Formula & Space group & Functional & Result & expt. \\
\hline
VAlTe$_2$O$_8$ & P2$_1$/c & r2SCAN+D4 & r2SCAN phonon thermal conductivity in the a direction at 300 K from Boltzmann transport theory 2.61 W m⁻¹ K⁻¹; κ$_{ph}$(300 K) parallel to b from the Peierls–Boltzmann equation at the r²SCAN level 3.77 W m⁻¹ K⁻¹; κ$_L$,c(300 K) from DFT (r2SCAN) + phonon BTE 3.56 W m⁻¹ K⁻¹; proportion of heat-carrying phonon scattering due to four-phonon interactions in an r2SCAN BTE calculation at 300 K 7.0 %; phonon mean free path at which the normalized cumulative κ$_L$ reaches 0.5 (BTE with r2SCAN, T = 300 K) 33.8 nm; r2SCAN-BTE orientationally averaged lattice thermal conductivity at 300 K in the isotopically pure limit 3.18 W m⁻¹ K⁻¹ & - \\
ZnAs$_2$ & I4$_1$22 & HSE06 & cell volume per atom 21.6 Å3/atom & ZnAs2 (P21/c): volume = 23.29 Å³/atom (diffraction) \\
Al$_4$Be$_6$Si$_8$C$_{11}$N$_4$ & P3m1 & r2SCAN+rVV10 & theoretical density 3.09 g/cm^3; cohesive energy E$_c$ 6.08 eV/atom & - \\
Mn3Ta2O8 & I41/a & r2SCAN+U & cell volume per atom 12.0 Å3/atom & volume = 11.81 Å³/atom (100 K, diffraction) \\